First-principles data

At the r2SCAN meta-GGA level, In5Pb3 (P4/mmm) shows a Bader partial charge averaged over In sites of 0.00 e and a Bader partial charge averaged over Pb sites of 0.00 e.
At the r2SCAN meta-GGA level, MgMnGa (No. 11) shows an electric field gradient (EFG) V$_{zz}$ at magnesium nuclei of -0.44 ×10²¹ V/m², a magnesium electric field gradient (EFG) asymmetry parameter of 0.35, a Mg quadrupolar coupling constant C$_{Q}$ (absolute value) of 2.09 MHz, a position of the highest-frequency peak in the magnesium NQR spectrum of 0.614 MHz, an electric field gradient (EFG) V$_{zz}$ at manganese nuclei of 2.31 ×10²¹ V/m² and a manganese electric field gradient (EFG) asymmetry parameter of 0.56.
According to r2SCAN meta-GGA, YRuSi$_{3}$ (No. 107) has an unscreened plasma energy of the conduction electrons of 4.42 eV, a smallest principal Drude plasma energy ħω_p of 4.00 eV, a lowest plasmon energy ħω_pl of 18.05 eV, a LSPR quality factor −ε′/ε″ (λ = 633 nm) of 0.01, a total solar absorptance of an opaque surface of 43 % and a VLT (10 nm film) of 20 %.
At the r2SCAN meta-GGA level, TiNbPdZn (P4mm) shows an ε$_{2}$^inter(0.5 eV) of 68, an ε$_{2}$^inter(0.75 eV) of 58, an ε$_{2}$^inter(1 eV) of 52, an ε$_{2}$^inter(1.25 eV) of 42, an ε$_{2}$^inter(1.5 eV) of 37 and an ε$_{2}$^inter(2 eV) of 22.
At the r2SCAN+rVV10 level, Ti$_{2}$AsSe$_{6}$ (No. 12) shows a shortest Ti–Se distance of 2.54 Å and a shortest As–Se distance of 2.60 Å.
At the r2SCAN meta-GGA level, YBO2Te (Cmc21) shows an electric field gradient (EFG) V$_{zz}$ at tellurium nuclei of 6.48 ×10²¹ V/m² and a tellurium electric field gradient (EFG) asymmetry parameter of 0.09.
At the r2SCAN meta-GGA level, MgRh2Si (Fm-3m) shows an ε$_{2}$^inter(0.5 eV) of 11, an ε$_{2}$^inter(0.75 eV) of 22, an ε$_{2}$^inter(1 eV) of 22, an ε$_{2}$^inter(1.25 eV) of 21, an ε$_{2}$^inter(1.5 eV) of 18 and an ε$_{2}$^inter(2 eV) of 14.
At the r2SCAN meta-GGA level, Sc$_{5}$As$_{4}$Te (No. 71) shows an ε$_{2}$^inter(0.5 eV) of 13, an ε$_{2}$^inter(0.75 eV) of 4.3, an ε$_{2}$^inter(1 eV) of 4.5, an ε$_{2}$^inter(1.25 eV) of 7.7, an ε$_{2}$^inter(1.5 eV) of 9.5 and an ε$_{2}$^inter(2 eV) of 10.
According to r2SCAN shifted to the HSE06 gap, Rb2NaTiOF5 (I4mm) has a refractive index n (λ → ∞) of 1.55, a clamped-ion dielectric permittivity ε(∞) of 2.40, an optical constant n at 589 nm of 1.56, a birefringence in the long-wavelength limit of 0.124, a Δn at 589 nm of 0.136 and an Abbe coefficient of 57.
According to r2SCAN meta-GGA, Cu$_{3}$TaSe$_{3}$S (No. 160) has a hole effective mass m$_{h}$* in the (001) plane of 0.87 m₀ and an effective hole mass along the crystallographic c axis of 0.95 m₀.
According to r2SCAN + SOC, UGeSe$_{4}$ (No. 10) has a SOC-induced valence-band spin splitting of 0.00 meV, a valence-band spin-splitting coefficient α of 0.00 eV Å, a conduction band spin-splitting energy of 0.00 meV and a SOC-induced spin-splitting parameter α (conduction band) of 0.00 eV Å.
At the r2SCAN meta-GGA level, TlMo$_{3}$Se$_{3}$ (No. 176) shows a density of states at the Fermi level with spin-orbit coupling of 0.017 per eV per atom.
At the r2SCAN meta-GGA level, Co$_{2}$NiIr$_{3}$ (No. 65) shows a local magnetic moment on Ni of -0.71 μ_B.
At the r2SCAN meta-GGA level, ScCo$_{2}$Sn$_{2}$ (No. 59) shows a maximum ρλ over the transport axes of 44.9 ×10⁻¹⁶ Ω m².
According to r2SCAN+rVV10, C$_{6}$H$_{4}$Br$_{2}$S (No. 14) has an energy above hull (E$_{hull}$) of 248 meV/atom, a cohesive energy of 4.63 eV atom⁻¹ and a mass per unit volume of 2.46 g/cm³.
According to r2SCAN+rVV10, C22H22N2O6 (P-1) has an electric field gradient (EFG) V$_{zz}$ at nitrogen nuclei of -7.07 ×10²¹ V/m², a nitrogen electric field gradient (EFG) asymmetry parameter of 0.35, a N quadrupolar coupling constant C$_{Q}$ (absolute value) of 3.49 MHz and a position of the highest-frequency peak in the nitrogen NQR spectrum of 2.92 MHz.
According to r2SCAN meta-GGA, PdAg3Zn4 (Pmna) has a real part ε$_{1}$ of the complex permittivity for 633 nm light of -14 and a dielectric loss factor ε″ at 633 nm wavelength of 11.
According to r2SCAN meta-GGA, Mg$_{2}$PdZn (No. 63) has a volume per atom of 17.0 Å³ per atom.
At the r2SCAN+U level, K$_{6}$CuSi$_{2}$O$_{8}$ (No. 2) shows an avg. Bader vol. (K) of 19.7 Å^3, an avg. Bader vol. (Cu) of 13.8 Å^3, an avg. Bader vol. (Si) of 2.9 Å^3 and an avg. Bader vol. (O) of 18.1 Å^3.
At the r2SCAN meta-GGA level, Tm2Si2O7 (P-1) shows a stiffness coefficient c$_{11}$ of 270 GPa, a stiffness coefficient c$_{12}$ of 85.0 GPa, a stiffness coefficient c$_{13}$ of 114 GPa, a stiffness coefficient c$_{22}$ of 289 GPa, a stiffness coefficient c$_{23}$ of 65.4 GPa and a stiffness coefficient c$_{33}$ of 210 GPa.
According to r2SCAN meta-GGA, ZrCu$_{4}$Ga (No. 216) has a stiffness coefficient c$_{11}$ of 148 GPa, a stiffness coefficient c$_{12}$ of 146 GPa and a stiffness coefficient c$_{44}$ of 62.9 GPa.
At the r2SCAN meta-GGA level, Y$_{2}$RuSn$_{2}$ (No. 12) shows an ε$_{2}$^inter(3 eV) of 12 and an ε$_{2}$^inter(5 eV) of 8.7.
At the r2SCAN meta-GGA level, moganite (SiO$_{2}$) shows a bulk-to-shear modulus ratio of 0.89, a speed of sound (longitudinal) of 4.98 km/s, a shear wave velocity of 3.34 km/s, an average sound speed v$_{avg}$ of 3.65 km/s, a θ$_{D}$ of 466 K and a minimum lattice thermal conductivity of 1.2 W/m·K. As measured, SiO2 (P42/mnm) has a mean speed of sound of 7.864 km/s (measured elastic constants). As measured, SiO2 (amorphous) has a transverse speed of sound of 3.75 km/s (approximate). As measured, SiO2 (α-quartz, P3121) has a longitudinal speed of sound of 6.05 km/s (298 K) and a Debye temperature of 570 K (298 K, from elastic constants).
According to HSE06 hybrid DFT, Ba3FeNb2O9 (C2/m) has a calculated band gap of 1.89 eV.
According to r2SCAN meta-GGA, La$_{6}$PdAl$_{2}$ (No. 189) (remark: metallic, and in good metals electrons carry most of the heat) has a bulk-to-shear modulus ratio of 1.95, a speed of sound (longitudinal) of 3.10 km/s, a shear wave velocity of 1.71 km/s, an average sound speed v$_{avg}$ of 1.91 km/s, a θ$_{D}$ of 182 K and a minimum lattice thermal conductivity of 0.37 W/m·K.
According to r2SCAN meta-GGA, Ti2WPd (P4/mmm) has a partial DOS of Ti 3d states at E$_{F}$ per eV and Ti atom of 0.61, a partial DOS of W 5d states at E$_{F}$ per eV and W atom of 0.69 and a partial DOS of Pd 4d states at E$_{F}$ per eV and Pd atom of 0.18.
According to r2SCAN meta-GGA, Pt$_{2}$PdSi (No. 63) has a bare plasma frequency ω$_{pl}$ of 5.18 eV, a root-mean-square Fermi velocity of 6.00 ×10⁵ m/s, a ρ·λ of 11.7 ×10⁻¹⁶ Ω m², a lowest Drude plasma frequency of 4.88 eV, a maximum plasma energy ħω_p of 5.36 eV and a ρλ product along the best axis of 11.0 ×10⁻¹⁶ Ω m².
According to r2SCAN meta-GGA, Ba$_{4}$SrInGa$_{5}$ (No. 187) has a stiffness coefficient c$_{11}$ of 52.9 GPa, a stiffness coefficient c$_{12}$ of 5.7 GPa, a stiffness coefficient c$_{13}$ of 17.3 GPa, a stiffness coefficient c$_{33}$ of 59.7 GPa and a stiffness coefficient c$_{44}$ of 17.6 GPa.
At the r2SCAN meta-GGA level, Rb$_{2}$IrH$_{7}$ (No. 15) shows a valence-band separation E$_{v1}$ − E$_{v2}$ of 0.00 eV.
At the r2SCAN+U+rVV10 shifted to the HSE06 gap level, MnBr$_{2}$ (No. 164) shows a photon energy hν at the 1 per micron onset of direct absorption of 4.90 eV, a calculated absorption onset relative to the band gap of 0.79 eV, a photon energy hν at the 10 per micron onset of direct absorption of 5.49 eV, an α$_{dir}$(589 nm) of 0.00 per μm and an ideal solar cell efficiency for a 0.5 μm thick absorber with direct absorption only of 0.0 %.
According to r2SCAN+rVV10, Mg$_{4}$MnSe$_{5}$ (No. 82) has a band gap pressure coefficient of 65.0 meV/GPa, a calculated dE_g/d ln V of -3.37 eV, a calculated rate of change of the minimum vertical gap with the natural logarithm of volume of -3.38 eV, a log-log slope of magnetic moment versus volume of 0.02 and a bulk modulus B of 51.8 GPa.
At the r2SCAN meta-GGA level, AgMgUS4 (Imma) shows a conduction-band effective mass of 5.30 m₀.